Calculated properties

formula; symmetry; system; observed; method; result
MgHgSeS(01-12) surface; P3m1; -; -; r2SCAN; surface energy σ 0.44 J/m²
Li2Sr2Zn; C2/c; -; -; Meep, on r²SCAN+rVV10; "extinction ratio of the wire-grid polariser at a wavelength of 365 nm 6.6 dB; pass-axis transmittance of the wire grid at 365 nm 48 %"
Li2ZnSnTe4; I-42m; -; -; HSE06; calculated band-gap energy 1.34 eV
NiP3; Im-3; -; -; r²SCAN with the coupling to phonons; Sommerfeld coefficient γ (r2SCAN, SOC-corrected where applicable) 7.39 mJ/(mol K²)
CuMg2IrO6; P21/c; -; -; r2SCAN; net magnetization 0.00 Bohr magnetons per atom
TbTiSi; P4/nmm; (001) surface; -; r2SCAN; surface energy σ 0.80 J/m²
Sc2VO5; P1; -; Sc2VO5 (I-4): volume 11.08 Å³/atom (296 K, diffraction); r2SCAN; cell volume per atom 11.0 Å³/atom
Ba2Ni5Si4; C2/m; -; -; r2SCAN; "density ρ 5.63 g/cm3; energy relative to competing phases 8 meV per atom; cohesive energy of the solid 4.72 eV/atom; DOS at the Fermi level 0.48 per eV per atom"
rhombohedral antimony telluride; -; -; Sb2Te3 (monoclinic C2/m): superconducting temperature 2 K (polycrystal, metastable phase quenched from high pressure and temperature); r2SCAN; "electron-phonon coupling strength calculated with r2SCAN at a hole concentration of 0.05 per atom 0.337; logarithmic average frequency of the Eliashberg function α²F(ω) from r2SCAN with 0.05 doped holes per atom 6.8 meV; anisotropic Tc at a doping of 0.05 holes per atom (r2SCAN) 0.1 K; superconducting critical temperature Tc at a hole concentration of 0.05 per atom in r2SCAN 0.0 K"
CaCrTeO6; Cc; -; -; HSE06; "Λ50 at room temperature (phonon BTE, HSE06) 27.5 nm; 4-phonon scattering normalised by total scattering for heat-transporting modes at room temperature (phonon Boltzmann equation, HSE06 hybrid DFT) 2.9 %"
cubic CdMn7O12; -; -; -; r²SCAN, with independent particles; "extinction coefficient k of the film at 193 nm 1.16; Re(ñ) of the film at 193 nm 1.62"
TcSi; P213; -; -; anisotropic Eliashberg theory in r²SCAN; Tc (anisotropic Eliashberg, r2SCAN, any SOC correction included) 3.0 K
baddeleyite-type tantalum oxynitride; -; -; smallest direct gap 2.67 eV (powder, optical); HSE06; calculated Eg (direct) 3.32 eV
SiAs4S7; P-3m1; -; -; HSE06+D3; ΔEf -0.05 eV/atom
antimony selenoiodide(100) surface; Pnma; -; -; r²SCAN+rVV10; surface energy σ 0.21 J/m²
Ca4Te3S; R3m; -; -; Boltzmann equation in r²SCAN+rVV10; "coherence fraction κC/(κP + κC) at room temperature from r2SCAN BTE calculations 6.74 %; κL,max/κL,min at room temperature (r2SCAN, BTE) 3.05; smallest principal value of the lattice thermal conductivity tensor at room temperature from the Boltzmann transport equation with r²SCAN 0.57 W m-1 K-1; average phonon broadening relative to mode frequency at room temperature from the BTE with the r2SCAN functional 3.14 %; directionally averaged lattice thermal conductivity κL at room temperature from the r2SCAN phonon BTE 1.35 W m-1 K-1; direction-averaged lattice thermal conductivity κL for 20 nm grains at room temperature from dispersion-corrected r2SCAN 0.970 W m-1 K-1"